Computed values

## Cs2Ni3S4 (P63/mmc, hexagonal)
r2SCAN+rVV10 results
calculated smallest direct gap: 1.27 eV

## AlSiCN (P3m1, trigonal)
DFT-r2SCAN results
calculated smallest direct gap: 4.78 eV

## uranyl dichloride (Pnma, orthorhombic)
DFT-r2SCAN results
calculated smallest direct gap: 2.13 eV
calculated SOC-corrected band gap: 1.79 eV

## Ba3Lu4O9 (R32)
DFT-r2SCAN results
calculated smallest direct gap: 3.60 eV
observed: Ba3Lu4O9 (R3): band gap 5.64 eV (powder, diffuse reflectance)